Computed values

Calculations on PdSiS₃ (Cmmm, orthorhombic) with rev-vdW-DF2 yield a cell volume per atom of 20.9 Å³/atom. Calculations on ZrCuO₃ (P1̄, triclinic) with r2SCAN meta-GGA yield a cell volume per atom of 11.2 Å³/atom. With r2SCAN+rVV10, we obtain for VRu₂O₇ (P2/c, monoclinic) a cell volume per atom of 10.3 Å³/atom. Calculations on GaMn₂Li (P4/mmm, tetragonal) with r2SCAN meta-GGA yield a cell volume per atom of 14.4 Å³/atom. Calculations on Pt₃Sc₂Si₂ (Pbam, orthorhombic) with revTPSS yield a cell volume per atom of 15.8 Å³/atom. When it is measured, the volume is 15.87 Å³/atom (298 K, diffraction). Calculations on BaSiBi (P6₃/mmc, hexagonal) with r2SCAN meta-GGA yield a cell volume per atom of 34.1 Å³/atom. Calculations on YC (C2/m) with r2SCAN+rVV10 yield a cell volume per atom of 16.7 Å³/atom. With r2SCAN+rVV10, we obtain for YTiF7 (Pmmn) a cell volume per atom of 12.1 Å³/atom.